Calculated properties

ZrTiTe4 in P2/m / vdW-DF3-opt2 / volume: 27.9 Å³ per atom
rhombohedral Al2Hf5N3 in R-3m / r2SCAN / volume: 14.8 Å³ per atom
tetragonal CaGa2Al2 in I4/mmm / r2SCAN / volume: 19.7 Å³ per atom; vs experiment: volume 20.16 Å³/atom (diffraction)
Ba2CdTeO6 in R-3 / r2SCANh / volume: 14.6 Å³ per atom
Zn2SeS in P3m1 / r2SCAN+rVV10 / volume: 20.9 Å³ per atom
hexagonal CaCuP in P6_3/mmc / r2SCAN / volume: 18.3 Å³ per atom
rhombohedral PrAgAl2 in R-3m / r2SCAN / volume: 20.8 Å³ per atom
tetragonal ScTiNi2Sn2 in P-4m2 / r2SCAN / volume: 18.2 Å³ per atom
tetragonal ordered Mg0.5Zn0.5SiAs2 in I-4 / r2SCAN / volume: 22.4 Å³ per atom
hexagonal Mg2IrIn in P6_3/mmc / r2SCAN / volume: 19.2 Å³ per atom
BaMg5In2 in Immm / r2SCAN / volume: 27.6 Å³ per atom
tetragonal LiNiNbO4 in P4_122 / r2SCAN+U / volume: 11.0 Å³ per atom
Ca3Rh2Bi3 in Cmcm / PBEsol / volume: 24.9 Å³ per atom
Ca2Ho3Se6 in C2/m / r2SCAN+rVV10 / volume: 26.1 Å³ per atom
triclinic Cu23Ag17 in P1 / r2SCAN / volume: 14.0 Å³ per atom
ZnSb2O4 in P42/mbc / HSEsol / volume: 15.0 Å³ per atom; vs experiment: volume 15.28 Å³/atom (diffraction)
defect chalcopyrite HgGa2Te4 in I-4 / r2SCANh / volume: 32.5 Å³ per atom
cubic MoIn4 in Im-3m / r2SCAN+rVV10 / volume: 25.4 Å³ per atom
tetragonal CaZnSi2As4 in I-4 / HSE06 / volume: 24.1 Å³ per atom
rhombohedral SiTe2 in R-3m / optB86b-vdW / volume: 27.9 Å³ per atom
trigonal Bi2In2Se5 in P-3m1 / r2SCAN+rVV10 / volume: 27.1 Å³ per atom
tetragonal Ca5Si3 in I4/mcm / r2SCAN / volume: 26.9 Å³ per atom; vs experiment: volume 27.13 Å³/atom (diffraction)
trigonal Mg2Al2TeSe4 in P-3m1 / rev-vdW-DF2 / volume: 24.8 Å³ per atom
skutterudite Sn3Ir2S3 in R-3 / r2SCAN / volume: 21.0 Å³ per atom
two-layer pseudowollastonite (CaSiO3) / r2SCANh / volume: 13.1 Å³ per atom; vs experiment: volume 13.27 Å³/atom (diffraction)
tetragonal Mg2InGe2 in P4/mbm / r2SCAN / volume: 20.9 Å³ per atom
RbTbZnTe3 in Cmcm / r2SCAN+rVV10 / volume: 33.9 Å³ per atom
tetragonal MnGe2O6 in P4_2/mnm / r2SCAN+U / volume: 9.3 Å³ per atom
Cu2MgSnTe4 in I-4 / r2SCAN+rVV10 / volume: 29.5 Å³ per atom
orthorhombic Nd3FeO6 in Cmc2_1 / r2SCAN+U / volume: 15.0 Å³ per atom
orthorhombic perovskite TbFeO3 / r2SCAN+U / volume: 11.3 Å³ per atom; vs experiment: volume 11.39 Å³/atom (diffraction)
orthorhombic SrZn2O3 in Cmc2_1 / HSEsol / volume: 13.8 Å³ per atom